Computed values

tetragonal GeO4Zr [I4_1/a], (001)-plane biaxial strain: +4.5%, cell clamped out of plane
functional: PBEsol
minimum optical phonon frequency ω_min at the Γ point (imaginary modes negative): 144.3 1/cm
one-third of the trace of the high-frequency dielectric tensor: 5.221
direction-averaged n(0): 2.285
ne − no: -0.090

orthorhombic Ge4LuTa [Amm2]
functional: PBEsol
remark: doubtful: it relaxed to a cell whose proportions differ from the given one's by over 8%
calculated Eg: 0.0 eV

rocksalt OZn, under biaxial strain of +0.75% in the (110) plane
functional: HSE06
calculated Eg: 2.4 eV
lab value: unstrained OZn (wurtzite, P63mc): band gap = 3.2 eV

tetragonal ordered In0.2Al0.8N [I-4]
functional: r²SCAN
remark: without LO-TO splitting
highest phonon wavenumber at q = 0 (without LO–TO splitting): 719 1/cm

rhombohedral Br3Ti [R-3]
functional: r²SCAN+D3(BJ)
maximum zone-centre phonon frequency ω_max of the modelled cell: 287.4 1/cm
maximum site-projected spin moment: 0.911 μB

Cs3RbH4Se4 [P1]
functional: PBEsol
orientationally averaged effective hole mass (harmonic average): 0.849 m_0
maximum zone-centre phonon frequency ω_max of the modelled cell: 2287 1/cm
ΔH_mix relative to CsHSe (P-1) and RbHSe (P-1): 2.958 meV atom⁻¹

rhombohedral LaPtSi2 [R-3m]
functional: PBEsol
density of states within about 0.2 eV of the Fermi energy: 0.378 states/eV per atom
avg. Fermi velocity vF: 5.601 10⁵ m/s
Voigt–Reuss–Hill shear modulus: 59.62 GPa
aggregate Young's modulus Y (VRH): 154.0 GPa
single-crystal elastic constant C11: 242.5 GPa
single-crystal elastic constant C12: 106.2 GPa

AlIn2As3 [P6322]
functional: HSE06
density of states within about 0.4 eV of the Fermi energy: 0.313 states/eV per atom
maximum zone-centre phonon frequency ω_max of the modelled cell: 206.8 1/cm
ΔH_mix relative to AlAs (P63/mmc) and InAs (P63/mmc): 61.38 meV atom⁻¹

hexagonal BaNiO3 [P6_3mc], uniaxial strain ∥ [1-100]: +0.8%
functional: r²SCAN
average volume per atom: 13 Å³ per atom
lab value: unstrained BaNiO3 (P63mc): volume = 13.20 Å³/atom (diffraction)

CsCl-type TlY [Pm-3m]
functional: PBEsol
single-crystal elastic constant C44: 36.40 GPa
Poisson's ratio νH in the Hill approximation: 0.355

trigonal O6SSrZr [P312], sheared by +1.2% between the [11-20] and [0001] axes
functional: r²SCAN
strain energy Es: 0.239 meV atom⁻¹
shear stress τ: 0.483 GPa

trigonal Be2MgN2 [P-3m1]
functional: r²SCAN
average volume per atom: 8 Å³ per atom
lab value: volume = 7.70 Å³/atom (diffraction)

ZnS [P63mc], at 5 GPa
functional: r²SCAN
remark: without LO-TO splitting
highest phonon wavenumber at q = 0 (without LO–TO splitting): 366 1/cm
lab value: ZnS (F-43m) at ambient pressure: highest zone-centre phonon = 277 cm⁻¹ (Raman scattering at room temperature)

tetragonal As4BeSn2Zn [I-42m]
functional: MACE-MPA-0 (machine-learned potential)
average volume per atom: 24 Å³ per atom

monoclinic NbO4Sc [C2/c]
functional: MN12-SX
calculated Eg: 5.2 eV
lab value: NbO4Sc (P2/c): optical gap = 4.8 eV (from a fit with excitons, not a Tauc plot, at room temperature, by diffuse reflectance, on a powder)

Ge5SnS5Te [P3m1]
functional: MACE-MPA-0 (machine-learned potential)
remark: doubtful: it relaxed to a cell whose proportions differ from the given one's by over 8%
bulk modulus K: 18 GPa